Simulation summary

r²SCAN+U predicts that Cr2CuO4 [I4_1/amd, no. 141] has a largest atomic moment of 2.40 μB, a magnetisation of 0.82 T and a lead of parallel spins over the best other order of 4 meV per magnetic atom. Experimentally, Cr2CuO4 (I41/amd) has an ordered moment of 2.61 μB (for Cr, the total of its ferrimagnetic and antiferromagnetic components, at 2 K, by neutron diffraction, on a powder) and a saturation moment per atom of 0.071 μB (tetragonally distorted normal spinel).
HSE06 gives NiAs-type VTe a largest atomic moment of 2.64 μB, a magnetisation of 0.00 T and a lead of parallel spins over the best other order of -133 meV per magnetic atom.
r²SCAN+rVV10 predicts that Co2Te3 [C2/m, no. 12] has a largest atomic moment of 1.58 μB, a magnetisation of 0.00 T, a size of the spin polarisation at Fermi level of 0.00 % and a lead of parallel spins over the best other order of -41 meV per magnetic atom.
HSE06+D3 predicts that Cr3LaAs3 [P2_1/m, no. 11] has a largest atomic moment of 3.40 μB and a magnetisation of 0.00 T.
r²SCAN+U predicts that GaInFe3O6 [P1, no. 1] has a largest atomic moment of 3.33 μB, a magnetisation of 0.00 T and a lead of parallel spins over the best other order of -71 meV per magnetic atom.
r2SCAN predicts that AlCo3Zr2 [R-3m, no. 166] has a largest atomic moment of 1.54 μB, a magnetisation of 0.00 T, a size of the spin polarisation at Fermi level of 0.00 % and a lead of parallel spins over the best other order of -5 meV per magnetic atom.
r2SCAN predicts that Ba2CuCoN2 [P42/mnm] has a largest atomic moment of 1.53 μB, a magnetisation of 0.00 T, a size of the spin polarisation at Fermi level of 0.00 % and a lead of parallel spins over the best other order of -6 meV per magnetic atom.
r2SCAN predicts that Ru3CrSi4 [R3, no. 146] has a largest atomic moment of 2.36 μB, a magnetisation of 0.23 T, a size of the spin polarisation at Fermi level of 94 % and a lead of parallel spins over the best other order of 4 meV per magnetic atom.